Computed values

Task: estimate the DFT-PBEsol result for ditantalum pentoxide (Ta₂O₅) (space group Cmmm, orthorhombic).
Answer: volume 13.8 Å3/atom
Measurements on Ta2O5 (Pmmm) find a volume of 12.73 Å³/atom (diffraction).

Q: What does HSEsol give for Ag₈In₃Au (space group R3m, rhombohedral)?
A: The volume is 19.1 Å3/atom.

Q: What does DFT (r2SCAN) give for V₆GeSi (space group Pm3̄, cubic) (at 6 GPa)?
A: The volume is 12.7 Å3/atom.

Task: estimate the DFT-PBEsol result for Y₂SeO₆ (space group I4̄2m, tetragonal).
Answer: volume 13.3 Å3/atom

Q: What does r²SCAN+SOC give for Ag₈In₂SnPbSb₄ (space group Cmmm, orthorhombic)?
A: The volume is 23.3 Å3/atom.

Q: What does rigid-ion Morse (force field) give for Zr3TiO8 (space group P-43m) (+2.4% biaxial strain in the (001) plane)?
A: The volume is 11.5 Å3/atom.

Q: What does PET-OMAD-S (machine-learned potential) give for Hf₂BAs (space group Cmcm, orthorhombic)?
A: The volume is 15.7 Å3/atom.

Q: What does hybrid DFT (HSE06) give for InAl₃BAs₅ (space group Cm, monoclinic)?
A: The volume is 21.7 Å3/atom.

Task: estimate the DFT-PBEsol result for In₂Ga₂P₃Sb (space group Cm, monoclinic).
Answer: volume 24.8 Å3/atom

Q: What does PET-OMat-S (machine-learned potential) give for La₄Ga₃FeO₁₂ (space group P1̄, triclinic)?
A: The volume is 12.3 Å3/atom.

Task: estimate the PET-OMat-S (machine-learned potential) result for CoAg₃ (space group Pm3̄m, cubic).
Answer: volume 16.4 Å3/atom

Task: estimate the DFT-PBEsol result for TaNi₆Sb (space group P4/mmm, tetragonal).
Answer: volume 12.2 Å3/atom

Q: What does hybrid DFT (HSE06) give for Ba₄SbTe₂I (space group I4/mmm, tetragonal)?
A: The volume is 44.5 Å3/atom.

Task: estimate the MACE-MPA-0 (machine-learned potential) result for Mg2NiGaO6 (space group R3) (+1% biaxial strain in the (0001) plane).
Answer: volume 10.1 Å3/atom

Task: estimate the PET-MAD-S 1.6 (machine-learned potential) result for Y₄BiTe₃ (space group P2/c, monoclinic).
Answer: volume 29.8 Å3/atom

Task: estimate the PET-OMat-S+D3(BJ) (machine-learned potential) result for NaTaF6 (space group Fm-3m) (+3% biaxial strain in the (111) plane).
Answer: volume 18.9 Å3/atom

Q: What does r²SCAN+rVV10 give for LaFe₄Al₈ (space group I4/mmm, tetragonal) (-0.75% biaxial strain in the (001) plane) (remark: doubtful)?
A: The volume is 14.9 Å3/atom.

Q: What does DFT-PBEsol give for B20 cobalt monogermanide (space group P2₁3, cubic)?
A: The volume is 12.0 Å3/atom.

Q: What does r²SCAN+SOC give for TiMo (space group C2/m, monoclinic)?
A: The volume is 15.9 Å3/atom.

Task: estimate the DFT (r2SCAN) result for beta-trilithium tantalate (at 5 GPa).
Answer: volume 8.9 Å3/atom
As measured, Li3TaO4 (C2/c) at ambient pressure has a volume of 9.39 Å³/atom (diffraction).

Task: estimate the PET-OMAD-S (machine-learned potential) result for hexagonal gallium monophosphide.
Answer: volume 20.1 Å3/atom
In experiments on GaP (F-43m), the volume is 20.24 Å³/atom (diffraction).

Task: estimate the DFT (r2SCAN) result for CdCoF₅ (space group Immm, orthorhombic) (spins alternating (001) planes).
Answer: volume 14.2 Å3/atom

Task: estimate the r²SCAN+rVV10 result for Cs₄NaLiB₂P₄ (space group Cm, monoclinic).
Answer: volume 30.0 Å3/atom

Q: What does MACE-MPA-0 (machine-learned potential) give for Ca₂MgPt₄Ge₃ (space group P4̄m2, tetragonal)?
A: The volume is 19.3 Å3/atom.

Q: What does PET-OMat-S (machine-learned potential) give for ZrVF6 (space group I4/mmm)?
A: The volume is 17.7 Å3/atom.
In the lab, ZrVF6 (Fm-3m) shows a volume of 16.74 Å³/atom (diffraction).

Task: estimate the r²SCAN+D3(BJ) result for niobium(V) fluoride (NbF₅) (space group P4/n, tetragonal) (at 6 GPa).
Answer: volume 11.3 Å3/atom
Measurements on NbF5 (C2/m) at ambient pressure find a volume of 14.72 Å³/atom (diffraction).

Task: estimate the rev-vdW-DF2 result for HfNbSe₂Te₂ (space group C2/m, monoclinic).
Answer: volume 25.6 Å3/atom

Task: estimate the DFT-PBEsol result for Sc₄CSeS₂ (space group Imma, orthorhombic) (Imma order with 46% unlike pairs).
Answer: volume 16.6 Å3/atom

Task: estimate the DFT (r2SCAN) result for BaPt2Sb2 (space group I4/mmm).
Answer: volume 25.5 Å3/atom

Task: estimate the PET-OMat-S (machine-learned potential) result for Sr₂PtNiO₆ (space group R3̄, rhombohedral).
Answer: volume 12.7 Å3/atom

Q: What does PET-OMAD-S (machine-learned potential) give for Nb₅B₆ (space group Cmmm, orthorhombic) (-2.4% biaxial strain in the (100) plane)?
A: The volume is 10.3 Å3/atom.

Task: estimate the DFT (r2SCAN) result for Ca₄Se₃ (space group R3̄m, rhombohedral).
Answer: volume 29.0 Å3/atom